Formula & Symmetry & Method & Remark & ΔH$_f$ [eV per atom] & measured \\
\hline
TiAg$_2$Cs$_2$S$_4$ & P4$_2$/mcm, no. 132 & PET-MAD-S 1.6 (machine-learned potential) & - & -1.21 & - \\
PtTiRb$_4$Cl$_{12}$ & P$\bar{3}$m1, no. 164 & DFT-PBEsol & - & -1.58 & - \\
tetragonal PtCoNiSi6 & #107 & PET-OMat-S (machine-learned potential) & - & -0.42 & - \\
MnP-type FeAs & Pnma & DFT-PBEsol & doubtful: it includes the strain energy of another functional's geometry & -0.29 & formation enthalpy = -43.51 kJ/mol (westerveldite, 298.15 K) \\
alpha-quartz GeO$_2$ & - & DFT-PBE & - & -1.43 & formation enthalpy = -550 kJ/mol (298 K, thermochemical tables) \\
TcN & Fm-3m & vdW-DF2 & - & 0.32 & - \\
Sn$_3$S$_2$Se$_4$ & R3, no. 146 & DFT (LDA) & doubtful: it includes the strain energy of another functional's geometry & -0.38 & - \\
AlGa$_2$ScS$_6$ & R3, no. 146 & DFT (LDA) & - & -1.11 & - \\
TaP$_4$ & P4/mmm, no. 123 & DFT (LDA) & doubtful: it includes the strain energy of another functional's geometry & -0.29 & - \\
WZrC & P4$_2$/mcm, no. 132 & PET-MAD-S 1.6 (machine-learned potential) & - & 0.08 & - \\
Ag$_2$NbZr & Amm2, no. 38 & DFT-PBEsol & doubtful: it includes the strain energy of another functional's geometry & 0.13 & - \\
SnSeN$_2$S & I$\bar{4}$m2, no. 119 & PET-OMat-S (machine-learned potential) & - & 0.71 & - \\
Al$_3$Ga$_3$Pd$_4$La$_2$ & P6/mmm, no. 191 & DFT-PBE & - & -0.80 & - \\
Pt$_5$Co$_4$Fe$_3$ & Pmmm, no. 47 & MACE-MPA-0 (machine-learned potential) & - & -0.16 & - \\
TiCo & P-6m2 & DFT (LDA) & doubtful: it includes the strain energy of another functional's geometry & -0.06 & TiCo (Pm-3m): formation enthalpy = -82.6 kJ/mol (298 K, direct synthesis calorimetry) \\
RhRu$_2$ & C2/c, no. 15 & TPSS & doubtful: it includes the strain energy of another functional's geometry & 0.02 & - \\